| compound | space group | case | theory | result | expt. |
|---|---|---|---|---|---|
| 4H-metallic silver | - | - | DFT-PBEsol | lattice constant a 2.874 Å; lattice constant c 9.332 Å | a = 2.886, c = 10 Å (diffraction) |
| monoclinic Y3Zn9Al2 | C2/m | - | DFT (r2SCAN) | lattice constant a 13.30 Å; lattice constant b 9.308 Å; lattice constant c 4.226 Å | - |
| monoclinic ordered Sn0.25Ge0.3125Si0.4375 | Cm | substitutional P on the Si site (P_Si) (site 1 of 7), 1 in 14 | DFT (r2SCAN) | lattice constant a 27.73 Å; lattice constant b 4.085 Å; lattice constant c 7.098 Å; mean distance from the doped site to its 4 nearest neighbours 2.519 Å; change in volume per atom -0.114 % | - |
| Cu3Sn | P63/mmc | - | DFT (r2SCAN) | lattice constant a 5.520 Å; lattice constant c 4.260 Å | - |
| trigonal Sc2ZrCo3 | P-3m1 | - | DFT-PBEsol | lattice constant a 4.391 Å; lattice constant c 10.74 Å | - |
| monoclinic Zn3Ta2O8 | C2/c | substitutional Cd on the Zn site (Cd_Zn) (site 1 of 2), 1 in 6 | DFT (r2SCAN) | lattice constant a 8.932 Å; lattice constant b 8.430 Å; lattice constant c 9.624 Å; mean distance from the doped site to its 4 nearest neighbours 2.132 Å; change in volume per atom 3.417 % | - |
| Si2CN4 | Aea2 | - | hybrid DFT (HSE06) | lattice constant a 5.481 Å; lattice constant b 13.90 Å; lattice constant c 4.854 Å | a = 5.44, b = 13.58, c = 4.81 Å (powder, diffraction, on the paper's own axes) |
| TiTaNi2Al4 | Pmm2 | - | DFT (r2SCAN) | lattice constant a 2.940 Å; lattice constant b 4.321 Å; lattice constant c 8.994 Å; density 6.600 g/cm³; mean distance to the nearest neighbour 2.531 Å; mean distance from Al to its 12 nearest neighbours 2.768 Å | - |
| MgGa6Al | P4/mmm | Sn substituting for Ga (next to 8 Ga and 4 Mg), 8.33% Sn | DFT (r2SCAN) | lattice constant a 4.207 Å; lattice constant c 8.231 Å; mean distance from the doped site to its 12 nearest neighbours 3.055 Å; change in volume per atom 4.010 % | - |
| orthorhombic Ga4NP2As | Pmm2 | - | DFT (r2SCAN) | lattice constant a 3.741 Å; lattice constant b 3.741 Å; lattice constant c 10.44 Å | - |
| monoclinic ordered NbAs0.5P0.5 | C2 | substitutional C on the P site (C_P) (site 2 of 2), 1 in 9 | DFT (r2SCAN) | lattice constant a 4.785 Å; lattice constant b 11.59 Å; lattice constant c 7.536 Å; mean distance from the doped site to its 6 nearest neighbours 2.417 Å; change in volume per atom -1.359 % | - |
| Sc3GaN4 | Cmmm | - | DFT (r2SCAN) | lattice constant a 6.233 Å; lattice constant b 8.995 Å; lattice constant c 3.143 Å | - |
| tetragonal WNi3 | I4/mmm | - | DFT (r2SCAN) | lattice constant a 3.549 Å; lattice constant c 7.360 Å; density 12.89 g/cm³; mean distance to the nearest neighbour 2.509 Å; shortest distance between two atoms 2.509 Å | - |
| tetragonal SrAgO2 | P4/mmm | - | DFT-PBEsol | lattice constant a 4.167 Å; lattice constant c 3.342 Å | - |
| A15 trichromium silicide | - | substitutional Hf on the Cr site (Hf_Cr), 1 in 24 | DFT (r2SCAN) | lattice constant a 4.520 Å; mean distance from the doped site to its 14 nearest neighbours 2.682 Å; change in volume per atom 2.715 % | - |
| tetragonal La2Mo2O7 | I41/amd | substitutional S on the O site (S_O) (next to 4 La), 1 in 28 | DFT (r2SCAN) | lattice constant a 7.557 Å; lattice constant c 10.70 Å; mean distance from the doped site to its 4 nearest neighbours 2.500 Å; change in volume per atom 2.811 % | - |
| triclinic thallium trichlorostannate | P-1 | substitutional Ga on the Sn site (Ga_Sn), 1 in 6 | rVV10 | lattice constant a 4.198 Å; lattice constant b 8.330 Å; lattice constant c 8.650 Å; mean distance from the doped site to its 5 nearest neighbours 2.618 Å; change in volume per atom -1.278 % | - |
| SnTiS2Se2 | P-1 | - | r²SCAN+D3(BJ) | lattice constant a 3.591 Å; lattice constant b 6.362 Å; lattice constant c 6.996 Å; density 4.746 g/cm³; mean distance to the nearest neighbour 2.513 Å; mean distance from Ti to its 6 nearest neighbours 2.533 Å | - |
| hexagonal Nb3S4 | P63/m | - | DFT (r2SCAN) | lattice constant a 9.639 Å; lattice constant c 3.390 Å | a = 9.583, c = 3.376 Å (hexagonal) |
| tetragonal Ta4Co5Sb5 | I-4 | substitutional Pd on the Co site (Pd_Co) (7-fold site), 1 in 10 | DFT (r2SCAN) | lattice constant a 9.317 Å; lattice constant c 5.946 Å; mean distance from the doped site to its 7 nearest neighbours 2.631 Å; change in volume per atom 1.764 % | - |
| L21 TiCo2Al | - | substitutional Nb on the Ti site (Nb_Ti), 1 in 8 | DFT (r2SCAN) | lattice constant a 5.819 Å; mean distance from the doped site to its 8 nearest neighbours 2.530 Å; change in volume per atom 1.031 % | - |
| triclinic InSO3H | P-1 | - | DFT (r2SCAN) | lattice constant a 3.775 Å; lattice constant b 6.434 Å; lattice constant c 6.446 Å; density 4.280 g/cm³; mean distance to the nearest neighbour 1.639 Å; mean distance from In to its 6 nearest neighbours 2.103 Å | - |
| tetragonal Al2TeSe4 | I4/m | substitutional P on the Se site (P_Se), 1 in 16 | DFT (r2SCAN) | lattice constant a 7.682 Å; lattice constant c 6.342 Å; mean distance from the doped site to its 2 nearest neighbours 2.385 Å; change in volume per atom -0.479 % | - |
| Mg3La4Sc | - | (110)-oriented film, about 11 Å thick | DFT-PBEsol | lattice constant a 5.477 Å; lattice constant b 15.87 Å; mean distance to the nearest neighbour 3.261 Å; height between the outermost atoms 8.482 Å | - |
| cotunnite hafnium(IV) oxide | Pnma | substitutional Fe on the Hf site (Fe_Hf), 1 in 8 | DFT (r2SCAN) | lattice constant a 5.542 Å; lattice constant b 3.357 Å; lattice constant c 6.510 Å; mean distance from the doped site to its 9 nearest neighbours 2.378 Å; change in volume per atom 1.882 % | - |
| W3MoS4Se2Te2 | P3m1 | Cl substituting for S (site 4 of 4), 1 in 16 | r²SCAN+D3(BJ) | lattice constant a 3.294 Å; lattice constant c 25.97 Å; mean distance from the doped site to its 3 nearest neighbours 2.532 Å; change in volume per atom 0.450 % | - |
| La3Ag2Al4 | - | (001)-oriented film, about 8 Å thick (on the ordered crystal's own axes) | DFT-PBEsol | lattice constant a 4.681 Å; lattice constant b 11.15 Å; mean distance to the nearest neighbour 2.853 Å; height between the outermost atoms 5.630 Å | - |
| orthorhombic Zr3SnN | Cmcm | substitutional C on the N site (C_N), 1 in 6 | DFT (r2SCAN) | lattice constant a 3.458 Å; lattice constant b 11.86 Å; lattice constant c 9.017 Å; mean distance from the doped site to its 6 nearest neighbours 2.307 Å; change in volume per atom 0.594 % | - |
| CoNi2Cu3Al6 | Cmmm | Cd substituting for Al (8-fold site), 16.7% Cd | DFT-PBEsol | lattice constant a 6.076 Å; lattice constant b 17.52 Å; lattice constant c 2.852 Å; mean distance from the doped site to its 8 nearest neighbours 2.716 Å; change in volume per atom 3.816 % | - |
| tetragonal Hf4Pd | I4/mmm | substitutional Mo on the Hf site (Mo_Hf) (13-fold site), 1 in 20 | DFT (r2SCAN) | lattice constant a 3.168 Å; lattice constant c 20.18 Å; mean distance from the doped site to its 13 nearest neighbours 3.085 Å; change in volume per atom -1.425 % | - |
| hexagonal tripotassium bismuthide | P63/mmc | substitutional Se on the Bi site (Se_Bi), 1 in 6 | DFT (r2SCAN) | lattice constant a 6.146 Å; lattice constant c 10.95 Å; mean distance from the doped site to its 11 nearest neighbours 3.836 Å; change in volume per atom -1.037 % | - |
| rhombohedral Sc4HfN4 | R-3m | - | DFT (r2SCAN) | lattice constant a 3.201 Å; lattice constant c 39.37 Å | - |